First-principles data

Formula  Space group  Case  Method  Remark  Volume [Å³ per atom]  lab value
PtAl3  Pm-3m  -  TPSS  -  15.0  -
tetragonal AlAuTe4Zn2  I-42m  -  r2SCAN  -  29.3  -
Ba3Sr3O2S4  Cm  -  r2SCAN+D3(BJ)  -  26.0  -
TaNb2Mo2Rh  I4mm  at 4 GPa  PET-OMAD-S (machine-learned potential)  -  15.8  -
hexagonal Ag5Ti  P-62m  -  r2SCAN+SOC  -  17.0  -
LiNbO3-type MgO3Si  -  at 3 GPa  PET-OMat-S (machine-learned potential)  -  8.5  MgO3Si (Pbca) at ambient pressure: volume = 10.41 Å³/atom (diffraction)
cubic NiSi2  Fm-3m  +2.25% biaxial strain in the (110) plane  LDA  -  13.1  unstrained NiSi2 (Fm-3m): volume = 13.17 Å³/atom (diffraction)
trigonal In2SSiTe2  P3m1  -  SOGGA11  doubtful: it relaxed to a cell whose proportions differ from the given one's by over 8%  24.6  -